Ba(VO)2(AsO4)2 (Cc) | r2SCAN+U | density: 4.64 g/cm³ | energy above the lowest-energy combination of other phases: 5 meV atom⁻¹
TiWFe3Be (P63mc) | GGA-PBEsol | mean atomic volume: 12 Å³ per atom
MnNBr (Pmmn) | r2SCAN+rVV10 fit to orders | magnon band width W_mag (fit to spin configurations): 98 meV | Weiss constant from a fit to ordered spin states: 337 K | mean-field magnetic ordering temperature from energy mapping: 337 K
InSn2Bi (Pmmn) | r2SCAN+rVV10 | mean atomic volume: 37 Å³ per atom
SrCaNd2Co4 (P3m1), (0001)-oriented surface, alternative slab cut | r2SCAN meta-GGA | surface energy σ: 0.5 J m⁻²
HfCuAg2 (Pmmn) | r2SCAN meta-GGA | density: 11.41 g/cm³ | energy above the lowest-energy combination of other phases: 122 meV atom⁻¹ | cohesive energy of the solid: 3.97 eV/atom | density of states at the Fermi energy: 0.48 per eV per atom
Ti2Ni3As4 (Pm) | r2SCAN+rVV10 | mean atomic volume: 15 Å³ per atom
Al2Si2O5(OH)4 (Cc) | r2SCAN+rVV10 | B_0: 56 GPa; vs lab value: Al2Si2O5(OH)4 (P1): bulk modulus = 66.39 GPa (powder, synchrotron X-ray diffraction in a diamond anvil cell to 3 GPa)
PtTiO4 (Cmmm), (010)-oriented surface | r2SCAN meta-GGA | surface energy σ: 1.3 J m⁻²
TaReOs (I4mm) | r2SCAN meta-GGA | mean atomic volume: 16 Å³ per atom
ThCoC (P42/mmc) | r2SCAN meta-GGA | B_0: 138 GPa
BaSr2MoSe6 (P1) | r2SCAN meta-GGA | formation energy from the elements: -1.6 eV/atom